Compound; Space group; Case; Functional; Remark; Result; measured
MgZnSiO4; Imma; -; SevenNet-0 (machine-learned potential); -; lowest optical phonon at the zone centre (negative if imaginary) 105.9 cm⁻¹; -
AlHf; P-6m2, #187; +1% uniaxial strain along [1-100]; DFT-PBEsol; -; volume 19.1 Å³ per atom; -
AsSbSTe2; -; sheet; r2SCAN+D3(BJ); doubtful: the k-points may have missed a band edge, or a crossing of bands; electron affinity 4.77 eV; -
InGa3S4; P3m1; -; PET-MAD-S 1.6+D3(BJ) (machine-learned potential); without LO-TO splitting; highest zone-center phonon 352 cm⁻¹; -
In2Mn9Zr; P4/mbm, #127; -; DFT-PBE; -; volume 14.3 Å³ per atom; -
Fe2Li2Sr; P63/mmc, #194; -; DFT-PBE; -; formation energy 0.42 eV per atom; -
ordered InSe0.5S0.5; -; isolated sheet; r2SCAN+rVV10; doubtful; ionization energy 6.54 eV; -
C3Si2Sn; P3m1, #156; -; rVV10; -; formation energy 0.56 eV per atom; -
Mg4HfTiO8; P2221; -; DFT-r2SCAN; -; "lattice constant a 6.042 Å; lattice constant b 6.072 Å; lattice constant c 8.500 Å; density 4.809 g/cm³; mean distance to the nearest neighbour 1.975 Å"; -
ordered Zn0.25Cd0.75Se; I-42m, #121; -0.8% uniaxial strain along [110]; PBE+D3(BJ); -; "energy relative to the unstrained cell 0.139 meV/atom; uniaxial stress, positive in tension -0.238 GPa"; -
SSeSn3Te; I4mm, #107; +1% biaxial strain in the (100) plane; CHGNet 0.3.0 (machine-learned potential); -; volume 29.2 Å³ per atom; -
titanium nitride (TiN); -; -3.6% uniaxial strain along [111]; GFN1-xTB (tight binding); -; volume 9.1 Å³ per atom; unstrained TiN (Fm-3m): volume = 9.49 Å³/atom (diffraction)
As2Cu3Pd; P-4m2, #115; -; WC; -; formation energy -0.02 eV per atom; -
Hf4O10Sn; C2/m, #12; -; MACE-MPA-0 (machine-learned potential); -; formation energy -3.24 eV per atom; -
AsNbPRb2; Immm, #71; -; SevenNet-0 (machine-learned potential); -; lowest optical phonon at the zone centre (negative if imaginary) 12.95 cm⁻¹; -
CoFe; Pm-3m, #221; on the lattice of FePd; DFT-PBEsol; -; "mean distance to the nearest neighbour 2.597 Å; mean distance from the Co site to its 8 nearest neighbours 2.597 Å"; -
Ge4Ir3La2Mn3; P2/m, #10; -; DFT-r2SCAN; doubtful: it includes the strain energy of another functional's geometry; formation energy -0.55 eV per atom; -
Al2Mo; P4/mmm, #123; +1.5% biaxial strain in the (001) plane, other dimensions held; EAM (force field); without LO-TO splitting; highest zone-center phonon 240 cm⁻¹; -
Pb3S2Se; Immm, #71; +0.75% uniaxial strain along [100]; optB88-vdW; without LO-TO splitting; highest zone-center phonon 191 cm⁻¹; -
Cu2GaSr; R-3m, #166; +0.5% uniaxial strain along [0001]; DFT-r2SCAN; -; volume 20.9 Å³ per atom; unstrained Cu2GaSr (R-3m): volume = 20.96 Å³/atom (diffraction)
ScInGaAlO6; R3; +3% biaxial strain in the (0001) plane, other dimensions held; DFT-PBE; -; "mean distance to the nearest neighbour 2.002 Å; shortest distance from Sc to its first shell of neighbours 2.140 Å; longest distance from Sc to its first shell of neighbours 2.199 Å"; -
Pb2ZrTiO6; P4/mmm; started as Pmmm; DFT-r2SCAN; -; energy relative to the P4/mmm structure 0.00 meV/atom; -
rutile titanium dioxide; P42/mnm, #136; -0.8% uniaxial strain along [001]; DFT-PBE; doubtful; electron effective mass 0.85 electron masses; unstrained TiO2 (anatase, I41/amd): electron mass = 1 m_e (single crystal)
FeNiAl5; Amm2; -; DFT-PBE; -; formation energy -0.38 eV per atom; -
CdCoFeO4; Imma, #74; -; DFT-r2SCAN; -; largest spin moment on one atom 4.120 μB; -
SnGeBi4Te8; -; sheet, +1% uniaxial strain in its plane, at right angles to a shortest lattice vector; PET-OMAD-S (machine-learned potential); -; "energy relative to the unstrained cell 0.356 meV/atom; uniaxial stress, positive in tension 0.493 N/m"; -
iron selenide (FeSe); Cmme, #67; +3% uniaxial strain along [010]; rev-vdW-DF2; -; "density of states within about 0.4 eV of the Fermi level 0.644 states/eV per atom; largest spin moment on one atom 1.461 μB; energy relative to the unstrained cell 6.018 meV/atom; uniaxial stress, positive in tension 3.405 GPa"; -
AlFe2Nb; Fm-3m, #225; on the lattice of VFe2Al; MACE-MPA-0 (machine-learned potential); -; "longitudinal speed of sound in a polycrystal 8.474 km/s; transverse speed of sound in a polycrystal 4.504 km/s; elastic Debye temperature 659.4 K"; -
Fe2Ni5; C2/m; -; SevenNet-l3i5 (machine-learned potential); -; formation energy -0.08 eV per atom; -
CrFeSi2; P21, #4; +1.5% uniaxial strain along [100]; DFT-PBEsol; -; volume 11.3 Å³ per atom; -
zirconium diselenide (ZrSe2); -; isolated sheet, +3% uniaxial strain in its plane, at right angles to a shortest lattice vector; DFT-r2SCAN; -; electron affinity 5.15 eV; -
ordered Hf0.5Zr0.5SiO4; I-4m2, #119; -; DFT-r2SCAN; -; electron effective mass 2.07 electron masses; -